senarmontite (Sb2O3) by r²SCAN+rVV10 → calculated density 5.67 g/cm^3, cohesive energy of the solid 4.27 eV per atom [measured: density = 5.58 g/cm³ (senarmontite); Sb2O3 (phase not stated): cohesive energy = 4.0547 eV per atom (0 K)]
WRe3C4 (P-6m2) by r2SCAN → calculated density 16.26 g/cm^3, signed distance to the hull of all other phases (positive above) 225 meV/atom, cohesive energy of the solid 7.50 eV per atom, total density of states (TDOS) at E_F 0.27 per eV per atom
ordered CoI0.5Br1.5 (P2221) by r²SCAN+U → calculated density 4.05 g/cm^3, signed distance to the hull of all other phases (positive above) 13 meV/atom
Sc2GeTe (R-3m) by r2SCAN → calculated density 5.15 g/cm^3, signed distance to the hull of all other phases (positive above) 20 meV/atom, cohesive energy of the solid 4.73 eV per atom, total density of states (TDOS) at E_F 0.13 per eV per atom
Zn3HfO5 (Pca21) by r2SCAN → calculated density 7.36 g/cm^3, signed distance to the hull of all other phases (positive above) 48 meV/atom, cohesive energy of the solid 5.09 eV per atom
Ti3S4F (P1) by r²SCAN+rVV10 → calculated density 3.58 g/cm^3, signed distance to the hull of all other phases (positive above) 25 meV/atom, cohesive energy of the solid 5.47 eV per atom, total density of states (TDOS) at E_F 0.47 per eV per atom
W2MoO7 (P1) by r²SCAN+U+rVV10 → calculated density 8.11 g/cm^3, signed distance to the hull of all other phases (positive above) 26 meV/atom
H6B8O15 (Pc) by r²SCAN+rVV10 → calculated density 2.77 g/cm^3, signed distance to the hull of all other phases (positive above) 29 meV/atom, cohesive energy of the solid 5.80 eV per atom
GeIrO3 (P-31m) by r2SCAN → calculated density 7.84 g/cm^3, signed distance to the hull of all other phases (positive above) 410 meV/atom, cohesive energy of the solid 4.87 eV per atom
EuTiCr3As5 (P3m1) by r2SCAN → calculated density 6.49 g/cm^3, signed distance to the hull of all other phases (positive above) 20 meV/atom, cohesive energy of the solid 3.88 eV per atom, total density of states (TDOS) at E_F 0.29 per eV per atom
BaO (P63/mmc) by r2SCAN → calculated density 5.12 g/cm^3, cohesive energy of the solid 5.16 eV per atom [measured: BaO (Fm-3m): cohesive energy = 5.04 eV per atom (with the zero-point motion left in, extrapolated to 0 K, from enthalpies of formation and atomisation); BaO (rock salt, Fm-3m): density = 5.992 g/cm³ (298 K, X-ray density)]
Ca4SiO2 (Amm2) by r2SCAN → calculated density 2.77 g/cm^3, signed distance to the hull of all other phases (positive above) 38 meV/atom, cohesive energy of the solid 4.72 eV per atom, total density of states (TDOS) at E_F 0.09 per eV per atom
LiCuAl2Te4 (I-4) by r²SCAN+rVV10 → calculated density 4.69 g/cm^3, signed distance to the hull of all other phases (positive above) 10 meV/atom, cohesive energy of the solid 3.51 eV per atom
Ca2AlVO6 (P21) by r2SCAN → calculated density 4.07 g/cm^3, signed distance to the hull of all other phases (positive above) 51 meV/atom, cohesive energy of the solid 6.05 eV per atom
HfNbCu2 (P4mm) by r2SCAN → calculated density 10.44 g/cm^3, signed distance to the hull of all other phases (positive above) 122 meV/atom, cohesive energy of the solid 5.16 eV per atom, total density of states (TDOS) at E_F 0.38 per eV per atom
Bi2Co2O5 (Pca21) by r²SCAN+U+rVV10 → calculated density 7.65 g/cm^3, signed distance to the hull of all other phases (positive above) 28 meV/atom
Al5N4 (P3m1) by r2SCAN → calculated density 3.15 g/cm^3, signed distance to the hull of all other phases (positive above) 30 meV/atom, cohesive energy of the solid 5.54 eV per atom
Sr4HfV3O12 (Im-3m) by r2SCAN → calculated density 6.05 g/cm^3, signed distance to the hull of all other phases (positive above) 31 meV/atom, cohesive energy of the solid 6.24 eV per atom
Ca4MgNiSi2 (I4/mcm) by r2SCAN → calculated density 2.71 g/cm^3, signed distance to the hull of all other phases (positive above) 120 meV/atom, cohesive energy of the solid 3.35 eV per atom, total density of states (TDOS) at E_F 0.16 per eV per atom
Lu3CuO5 (Pnma) by r2SCAN → calculated density 8.67 g/cm^3, signed distance to the hull of all other phases (positive above) 41 meV/atom, cohesive energy of the solid 6.72 eV per atom
Nb2Mn4Al3C3 (Cmcm) by r2SCAN → calculated density 6.03 g/cm^3, signed distance to the hull of all other phases (positive above) 53 meV/atom, cohesive energy of the solid 5.29 eV per atom, total density of states (TDOS) at E_F 0.37 per eV per atom
Be4O2(CON2) (Amm2) by r2SCAN → calculated density 2.87 g/cm^3, signed distance to the hull of all other phases (positive above) 110 meV/atom, cohesive energy of the solid 6.01 eV per atom
NiMo2O7 (Pc) by r²SCAN+U+rVV10 → calculated density 5.33 g/cm^3, signed distance to the hull of all other phases (positive above) 37 meV/atom
LaYH4 (I41/amd) by r2SCAN → calculated density 4.79 g/cm^3, signed distance to the hull of all other phases (positive above) 18 meV/atom, cohesive energy of the solid 3.65 eV per atom, total density of states (TDOS) at E_F 0.27 per eV per atom